Computed values

At the GGA-PBEsol level, rhombohedral SnSc₂Se in R-3m, rhombohedral shows a volume of 21.6 Å³ per atom.
According to r²SCAN+D3(BJ)-ATM, tetragonal Ag₃ScMgCa in I4/mmm, tetragonal has a volume of 20.7 Å³ per atom.
According to PET-OMat-S (machine-learned potential), orthorhombic CaSr₂BaTe₄ in Cmmm, orthorhombic has a volume of 38.2 Å³ per atom.
According to GGA-PBEsol, Na2Pd3Se4 in Fmmm has a volume of 22.1 Å³ per atom.
According to DFT-LDA, orthorhombic PbCdPAs in I2₁2₁2₁, orthorhombic has a volume of 27.1 Å³ per atom.
According to GGA-PBEsol, triclinic AlPS₂TeSe in P1, triclinic (superlattice with 1/1 periodicity) has a volume of 25.5 Å³ per atom.
According to GGA-PBEsol, tetragonal InHg₂AgS₄ in I-42m, tetragonal has a volume of 24.6 Å³ per atom.
At the WC level, trigonal CMo₂ in P-3m1, trigonal ((10-10)-plane biaxial strain: -1.5%) shows a volume of 12.1 Å³ per atom.
At the HISS level, In3AlSbPAs2 in Cm shows a volume of 27.2 Å³ per atom.
According to TPSS, tetragonal CdMgS₂ in P-4m2, tetragonal ((001)-plane biaxial strain: -1.2%) has a volume of 24.3 Å³ per atom.
According to r²SCAN, Cd4HgS5 in I-4m2 has a volume of 25.5 Å³ per atom.
According to PET-OMat-S (machine-learned potential), Al4SnSiTe2 in I-4 has a volume of 29.0 Å³ per atom.
According to rSCAN, CsAcF4 in P4/mmm (+1% uniaxial strain along [001]) has a volume of 21.1 Å³ per atom.
At the SG4 level, omega-phase titanium (under uniaxial strain of +2.4% in the [1-100] direction) shows a volume of 16.7 Å³ per atom. Experimentally, unstrained Ti (P63/mmc) has a volume of 17.66 Å³/atom (diffraction).
At the GGA-PBEsol level, tetragonal Ir₂RhTa in P4/mmm, tetragonal shows a volume of 14.5 Å³ per atom.
At the MS-B86bl level, In2GaP2Sb in P3m1 shows a volume of 27.2 Å³ per atom.